DFT results

In experiments on unstrained InGaO3 (β-Ga2O3 type, C2/m), the band gap is 3.3 eV (approximate). Calculations on InGaO3 II ((0001) biaxial strain, ε = -2%) with HSE06@PBE yield a calculated smallest direct gap of 3.569 eV. Calculations on RhCu [P-6m2] with PET-OMat-S (machine-learned potential) yield an energy relative to the Pmma structure of -24.45 meV/atom. With MACE-MPA-0 (machine-learned potential), we obtain for InB6P2Sb5 [R3m] a volume of 18.7 Å³/atom. Calculations on Hf4S7Se [R3m] with DFT (PBE) yield an energy of formation of -1.54 eV/atom. With DFT-LDA, we obtain for PbCd4S4Se [I-4m2] (+3% biaxial strain in the (100) plane, other dimensions held) a mean distance to the nearest neighbour of 2.595 Å, a shortest distance from S to its first shell of neighbours of 2.553 Å and a longest distance from S to its first shell of neighbours of 2.850 Å. Calculations on Y3TiO6 [P-62m] ((0001) biaxial strain, ε = +2%) with r²SCAN+rVV10 yield a net moment of 0.08 μB/atom. Calculations on Ag3Al [Fm-3m] with LAK yield a volume of 18.2 Å³/atom. With DFT (PBEsol), we obtain for AgCu2Sn [Pmn21] (+0.5% biaxial strain in the (001) plane) a density of states within about 0.2 eV of the Fermi level of 0.286 states/eV per atom and a mean in-plane stress, positive in tension of 0.831 GPa. Calculations on Y2TaNbO8 [C2] ((010) biaxial strain, ε = -2.4%) with DFT (PBEsol) yield a lattice constant a of 6.792 Å, a lattice constant b of 11.12 Å, a lattice constant c of 4.926 Å, a density of 6.835 g/cm³, a mean distance to the nearest neighbour of 1.944 Å and a shortest distance from Y to its first shell of neighbours of 2.234 Å. With r2SCAN meta-GGA, we obtain for a sheet of CaMg2Cl6 an electron affinity of 2.35 eV. Calculations on alpha-silver antimony sulfide [C2/c] (+1.5% strain along [001], no Poisson relaxation) with r2SCAN meta-GGA yield a hole mass (harmonic mean over directions) of 0.979 m_e, an energy relative to the unstrained cell of 0.748 meV/atom and a uniaxial stress, positive in tension of 0.719 GPa. With PBE+D3(BJ)+SOC, we obtain for CsI [Fm-3m] (+1.5% biaxial strain in the (001) plane) a hole mass (harmonic mean over directions) of 1.091 m_e, an energy relative to the unstrained cell of 2.160 meV/atom and a mean in-plane stress, positive in tension of 0.385 GPa. With DFT (PBE), we obtain for Pb2HfTiO6 [Pmm2] ((001) biaxial strain, ε = +1.6%) an energy relative to the unstrained cell of 3.999 meV/atom and a mean in-plane stress, positive in tension of 3.088 GPa. Calculations on inverse perovskite Ti3AlN (uniaxial [110] strain of +2%) with DFT-LDA (remark: without LO-TO splitting) yield a top optical phonon of 703 cm-1. With RPBE, we obtain for rhombohedral germanium telluride a lowest optical phonon at the zone centre (negative if imaginary) of 102.2 cm⁻¹. Calculations on MoAlN2 [P3m1] with WC yield a density of states within about 0.2 eV of the Fermi level of 0.764 states/eV per atom and a mean Fermi velocity of 2.285 10⁵ m/s. When Bi2CuO4 (P4/ncc) is measured, the volume is 14.96 Å³/atom (75 K, diffraction). Calculations on copper bismuth oxide (Bi2CuO4) [I4/mmm] with r²SCAN+D3(BJ) yield a volume of 13.6 Å³/atom. Calculations on Ge5Si7 [Cm] with GFN1-xTB (tight binding) yield a lowest optical phonon at the zone centre (negative if imaginary) of 57.35 cm⁻¹. With SevenNet-0 (machine-learned potential), we obtain for TiTaO4 [I-4m2] (uniaxial [100] strain of +1.5%) an energy relative to the unstrained cell of 0.994 meV/atom and a uniaxial stress, positive in tension of 2.018 GPa. Calculations on Zr2GeO6 [P-3m1] with SevenNet-0 (machine-learned potential) yield a volume of 10.8 Å³/atom. Calculations on PbSiGe2 [P-4m2] with PET-OMat-S (machine-learned potential) yield an energy of formation of 0.22 eV/atom. Calculations on W2MoVS8 [Pmm2] with PBE+D3(BJ) yield an energy of formation of -0.97 eV/atom. Calculations on Ta3Nb5N8 [Imm2] with PET-OMAD-S (machine-learned potential) (remark: without LO-TO splitting) yield a top optical phonon of 664 cm-1. With DFT (PBE), we obtain for Sn2CSe6 [C222] (external pressure of 3 GPa) a longest distance from C to its first shell of neighbours of 1.981 Å and a change in volume of -10.59 %. In the lab, unstrained ZnSe (zincblende, F-43m) shows a hole mass of 0.6 m_e (300 K). Calculations on wurtzite zinc selenide [P63mc] ((0001) biaxial strain, ε = +1.5%) with DFT (PBE) yield a hole mass (harmonic mean over directions) of 0.231 m_e, an energy relative to the unstrained cell of 3.280 meV/atom and a mean in-plane stress, positive in tension of 1.638 GPa. Calculations on Sc3AlN4 [Pm] (uniaxial [100] strain of +3%) with DFT (PBE) yield a lattice constant a of 4.660 Å, a lattice constant b of 3.550 Å, a lattice constant c of 6.270 Å, a density of 3.489 g/cm³, a mean distance to the nearest neighbour of 2.025 Å and a shortest distance from Sc to its first shell of neighbours of 2.053 Å. Calculations on Sb2RuAlO6 [C2/m] (external pressure of 3 GPa) with DFT-LDA yield a density of states within about 0.2 eV of the Fermi level of 0.383 states/eV per atom. With HSE06 hybrid DFT, we obtain for a sheet of Al3In2GaSe6Te3 (remark: doubtful) an ionization energy of 5.86 eV. In experiments on BaSrTi2O6 (alloy, Pm-3m), the smallest direct gap is 3.96 eV (film, optical transmittance). Calculations on BST50 (BaSrTi2O6) [P4/mmm] ((110) biaxial strain, ε = -1.5%) with DFT (PBE) yield a calculated smallest direct gap of 2.037 eV. Calculations on Hg5SSe2Te2 [R3m] with DFT (PBEsol) yield a bulk modulus of 48 GPa. Calculations on Fe2Te3O8 [C2/c] with PBE+U yield a largest spin moment on one atom of 3.740 μB. With r2SCAN meta-GGA, we obtain for TaW2Mo [C2/m] (C2/m-type order, 67% pairs of dissimilar atoms) a calculated band gap of 0.00 eV.